DFT results

Compound	Symmetry	System	experimental value	Theory	Remark	Result
BIn5P6	C2/m	at 20 GPa	-	r2SCAN meta-GGA	-	density of states within about 0.4 eV of the Fermi level 0.302 states/eV per atom
Hg3S2Se4Zn3	P3m1	-	-	r2SCAN meta-GGA	-	lowest optical phonon at the zone centre (negative if imaginary) 14.90 cm⁻¹
N5TiZr4	R-3m	-	-	r2SCAN meta-GGA	-	volume 11.6 Å³ per atom
CoFe2Pd9	P4/mmm	sheared by +6.75% between the [001] and [100] axes	-	r2SCAN meta-GGA	-	magnetic moment 1.00 μB per atom
Hf5Te4	I4/m	+0.5% (001) biaxial strain	-	r2SCAN meta-GGA	-	strain normal to the (001) plane -0.632 %
O3SrZn2	Immm	-	-	r2SCAN meta-GGA	-	volume 12.3 Å³ per atom
AsAu3H3La3P2	R3	-	-	HSEsol	-	calculated smallest direct gap 0.742 eV
In5N2Sb3	Imm2	at 2 GPa	-	r2SCAN meta-GGA	-	calculated band gap 0.00 eV
Co2FeNb3Ti6	Cmmm	-	-	PET-OMat-S (machine-learned potential)	-	formation energy -0.17 eV per atom
beta′-molybdenum trioxide	-	-	MoO3 (orthorhombic alpha-MoO3, Pnma): smallest direct gap 3.2 eV (nanostructure, diffuse reflectance spectroscopy)	HSE06 hybrid DFT	-	calculated smallest direct gap 2.764 eV
Pb3Te4Y	Cmmm	-	-	GGA-PBEsol	without LO-TO splitting	highest zone-center phonon 144 cm⁻¹
LaMg2O6Ta	R-3	uniaxially strained by +2% along [11-20]	-	N12	doubtful	electron effective mass 2.95 electron masses
PtS3SeZr	Cm	-	-	rev-vdW-DF2	-	formation energy -0.98 eV per atom
palladium silicide	P-62m	-1% (11-20) biaxial strain	-	PET-OMAD-S (machine-learned potential)	-	energy relative to the unstrained cell 1.375 meV/atom; mean in-plane stress, positive in tension -1.610 GPa
Mg3S2Te3Zn2	Imm2	-	-	PET-MAD-S 1.6 (machine-learned potential)	-	bulk modulus 47 GPa
Cr4MgMo	F-43m	-	-	DFT-LDA	-	volume 12.5 Å³ per atom